DFT results

[DFT-r2SCAN] CaMnGe2O7 [C2], neutral O vacancy (site 2 of 4), 33-atom cell: total magnetic moment per cell = 9 μ_B, max. atomic spin moment m_s = 3.232 μ_B
[r2SCAN+SOC] Nb6PtGa [I4/mmm], (100) surface, 11.9 Å film (remark: doubtful: it includes the strain energy of another functional's geometry): E_surf = 2.10 J m-2
[DFT-PBEsol] ordered In0.5Al0.5P [Cm]: cell volume per atom = 22.8 Å³ per atom
[DFT-HSE06] CaMn2Bi2 [P-3m1]: calculated maximum gap around the Fermi energy = 0.989 eV, calculated energy of the lowest unoccupied state relative to the highest occupied state = 0.989 eV, max. atomic spin moment m_s = 4.639 μ_B [measured: ordered moment = 3.85 μB (trigonal CaAl2Si2-type, for Mn, neutron diffraction)]
[BEEF-vdW] ZrSiP2 [P1], Te_{P} center (next to 1 Si), 1-in-14 replacement: mean density of states in a window of roughly ±0.4 eV centred on E_F = 0.233 states/eV per atom
[HISS] Sc2CuGa3 [P3m1]: mean density of states in a window of roughly ±0.2 eV centred on E_F = 0.150 states/eV per atom
[HSE12s] Fe5As [Cmmm]: magnetic moment per atom = 2.43 μB per atom
[r2SCAN+rVV10] Cu2ZnSiSSe3 (010) [Cm], 7.7 Å slab: ionization potential = 5.56 eV